r2SCANh+D4 run on ordered ZnS₀.₆Se₀.₄ (I4̄m2, tetragonal), Bi substitutional on Zn (BiZn) (next to 4 S), 1-in-25 replacement finished: theoretical largest Eg near the Fermi energy = 1.711 eV, theoretical energy gap between occupied and unoccupied states = 0.856 eV, net spin magnetic moment per cell = 1 μB, highest spin magnetic moment among all atomic sites = 0.214 μB
r2SCAN meta-GGA run on Al₆As₅P (Pm, monoclinic) finished: volumetric mass density = 3.498 g/cm3, avg. NN distance rNN = 2.428 angstrom, unit-cell parameter a = 6.907 angstrom, unit-cell edge length b = 3.991 angstrom, unit cell dimension c = 9.770 angstrom, β angle of the conventional unit cell = 90.03 deg
DFT-LDA run on TaWSSe3 (P3m1), Bi substituting for Se (site 2 of 3), 1 in 12 finished: DOS within ~0.4 eV of EF = 0.285 states/eV per atom
PW91 run on SrTe, thin (001)-oriented layer, ≈13-Å-thick layer finished: theoretical minimum vertical band gap = 2.063 eV
DFT (PBE) run on MnSe (001) (Fm3̄m, cubic), d_slab = 13.1 Å (remark: not the ground state) finished: DOS within ~0.2 eV of EF = 0.578 states/eV per atom, spin polarization near the Fermi level = -0.18 %, highest spin magnetic moment among all atomic sites = 4.460 μB
MACE-MPA-0 (machine-learned potential) run on GePb₃Si₈ (Cm, monoclinic) finished: enthalpy of formation = 0.3 eV atom⁻¹
DFT (PBE) run on AlAs₄Ga₂In (112̄0) (R3m, rhombohedral), d_slab = 6.2 Å finished: ionization potential (IP) = 5.1 eV
DFT (PBE) run on MnS (R-3m) finished: unit-cell parameter a = 3.645 angstrom, unit cell dimension c = 8.825 angstrom
DFT (PBEsol) run on L12 Pt₃V (111), d_slab = 4.5 Å finished: workfunction = 5.6 eV
HSE06 hybrid DFT run on ordered Mg₀.₅Zn₀.₅Se (101̄0) (P6₃mc, hexagonal), d_slab = 7.2 Å finished: ionization potential (IP) = 6.6 eV
DFT (PBE) run on Al₄Ti (001) (Immm, orthorhombic), d_slab = 14.0 Å finished: surface energy per unit area = 1.3 J/m^2
AM05 run on α-alane (AlH₃), (112̄0) facet, d_slab = 4.5 Å finished: theoretical minimum vertical band gap = 2.813 eV [lab value: bulk AlH3 (R-3c): optical gap 3.72 eV (powder, UV-vis diffuse reflectance absorption edge)]
rSCAN run on Ge₃N₄ (I4̄3d, cubic), C substitutional on N (CN), 1-in-16 replacement finished: theoretical largest Eg near the Fermi energy = 1.571 eV, theoretical energy gap between occupied and unoccupied states = 1.571 eV
PET-OMat-S (machine-learned potential) run on Co3V2Si4 (P-3m1) finished: modulus of rigidity (Hill average) = 59.14 GPa, VRH Young's modulus = 157.8 GPa, elastic tensor component C11 = 242.0 GPa, elastic tensor component C12 = 93.58 GPa, elastic tensor component C13 = 134.5 GPa, elastic tensor component C33 = 218.5 GPa
DFT (PBEsol) run on CoCrCu (010) (Imm2, orthorhombic), d_slab = 8.7 Å (remark: doubtful) finished: surface energy per unit area = 3.2 J/m^2
r2SCAN meta-GGA run on NiRuSi₄ (101) (P4/mmm, tetragonal), d_slab = 15.9 Å finished: workfunction = 5.1 eV
vdW-DF-cx run on HfN₃Ti₂ (P3̄m1, trigonal), Cl substitutional on N (ClN) (next to 6 Ti), 1-in-12 replacement finished: DOS within ~0.4 eV of EF = 0.404 states/eV per atom
r2SCAN meta-GGA run on Heusler AlMn₂V (110) (Fm3̄m, cubic), d_slab = 4.1 Å (remark: doubtful) finished: magnetic moment per atom = 0.9 μB per atom
DFT (PBEsol) run on NbO (Pm-3m), Sb substituting for Nb, 1 in 12 finished: ΔE_sub = 3.8 eV
DFT-LDA run on O₄WZn (C2/c, monoclinic) finished: volume = 11 A^3/atom [lab value: O4WZn (P2/c): volume 11.07 Å³/atom (293 K, diffraction)]
DFT (PBEsol) run on CGeSi₂ (P4̄m2, tetragonal), neutral C-on-Ge antisite defect (CGe), 32-atom cell, chemical potentials of the pure elements (remark: doubtful: it includes the strain energy of another functional's geometry) finished: defect formation energy = -0.2 eV
r2SCAN+D3(BJ) run on W2HfMoSe8 (P1) finished: ΔH_mix relative to WMoSe₄ (Cm) and WHfSe₄ (Cm) = 31.34 meV per atom
DFT (PBEsol) run on rock-salt ScN (Fm-3m), Sn substituting for Sc, 1 in 16 finished: unit-cell parameter a = 4.477 angstrom, average distance from the dopant site to its 6 nearest neighbors = 2.240 angstrom, relative variation of the volume per atom = 0.295 %
DFT (PBE) run on MgPtO2 (R-3m), neutral Pt-on-Mg antisite, 28-atom cell finished: average displacement of first-nearest-neighbor atoms away from the defect site = -0.034 angstrom, max. displacement of host atoms = 0.048 angstrom
DFT (PBEsol) run on Co₂Fe (112̄0) (P6̄m2, hexagonal), d_slab = 6.1 Å finished: avg. NN distance rNN = 2.372 angstrom, geometric slab thickness excluding atomic radii = 5.006 angstrom, minimum interatomic distance = 2.328 angstrom
PET-OMAD-S (machine-learned potential) run on C₆GeSi₅ (P3m1, trigonal), neutral C-on-Ge antisite defect (CGe), 48-atom cell, chemical potentials of the pure elements finished: defect formation energy = 2.1 eV
DFT (PBEsol) run on TaS2, sheet finished: unit-cell parameter a = 3.329 angstrom, avg. NN distance rNN = 2.457 angstrom, distance between the outermost atomic planes = 3.061 angstrom, mean S–neighbor distance (3 nearest neighbors) = 2.457 angstrom
DFT (PBEsol) run on α-cristobalite O₂Si (P4₁2₁2, tetragonal) finished: volume = 13 A^3/atom [lab value: volume 14.11 Å³/atom (10 K, diffraction)]
DFT-LDA run on BN (P6̄m2, hexagonal), two-dimensional (2D) nanosheet, 1L finished: ionization potential (IP) = 6.1 eV
r2SCAN meta-GGA run on YAl3F12 (Im-3m) (remark: doubtful) finished: hole effective mass mh* harmonically averaged over directions = 4.565 m₀, ΔH_mix relative to YF₃ (Pm3̄m) and AlF₃ (Pm3̄m) = 68.10 meV per atom
WC run on rutile F₂Mn (001), d_slab = 9.9 Å (remark: not the ground state) finished: ionization potential (IP) = 4.2 eV
DFT-LDA run on ordered Ge₀.₅Si₀.₅P (010) (Cm, monoclinic), d_slab = 8.6 Å finished: DOS within ~0.2 eV of EF = 0.249 states/eV per atom